Q: What does DFT (PBEsol) give for Ba2H3Br in P-3m1 (remark: without LO-TO splitting)?
A: The highest zone-center phonon is 898 cm⁻¹.

Task: estimate the r2SCAN meta-GGA result for Be2Cd2ZnHgS6 in Cm (+1.5% shear strain between [100] and [010]) (remark: without LO-TO splitting).
Answer: highest zone-center phonon 604 cm⁻¹

Q: What does DFT (PBEsol) give for LaO2 in C2/m (remark: without LO-TO splitting)?
A: The highest zone-center phonon is 864 cm⁻¹.

Q: What does SevenNet-l3i5 (machine-learned potential) give for TiNbMoIr in F-43m (remark: without LO-TO splitting)?
A: The highest zone-center phonon is 188 cm⁻¹.

Q: What does r²SCAN+D3(BJ) give for BiAsSe in C2/m (at 1 GPa) (remark: without LO-TO splitting)?
A: The highest zone-center phonon is 226 cm⁻¹.

Q: What does DFT (PBEsol) give for cubic InHf<sub>3</sub>N in Pm-3m (remark: without LO-TO splitting)?
A: The highest zone-center phonon is 498 cm⁻¹.

Task: estimate the SevenNet-l3i5 (machine-learned potential) result for scheelite-type lutetium vanadate (remark: without LO-TO splitting).
Answer: highest zone-center phonon 802 cm⁻¹
Experimentally, it has a highest zone-centre phonon of 830 cm⁻¹ (Raman).

Q: What does MACE-MPA-0+D3(BJ) (machine-learned potential) give for triclinic PdK<sub>4</sub>P<sub>2</sub>S<sub>8</sub> in P-1 (remark: without LO-TO splitting)?
A: The highest zone-center phonon is 562 cm⁻¹.

Task: estimate the DFT (PBEsol) result for orthorhombic ZrHf<sub>2</sub>N in Cmmm (+1.2% [010] uniaxial strain) (remark: without LO-TO splitting).
Answer: highest zone-center phonon 630 cm⁻¹

Q: What does PET-OMat-S (machine-learned potential) give for trigonal Bi<sub>2</sub>FeBa<sub>3</sub>O<sub>9</sub> in P-3m1 (remark: without LO-TO splitting)?
A: The highest zone-center phonon is 605 cm⁻¹.

Q: What does r²SCAN+rVV10 give for trigonal WTaSe<sub>2</sub>Te<sub>2</sub> in P3m1 ((0001) in-plane biaxial strain of +0.5%) (remark: without LO-TO splitting)?
A: The highest zone-center phonon is 271 cm⁻¹.

Q: What does DFT (PBEsol) give for hexagonal Au<sub>2</sub>Nb in P6/mmm (at 4 gigapascals) (remark: without LO-TO splitting)?
A: The highest zone-center phonon is 184 cm⁻¹.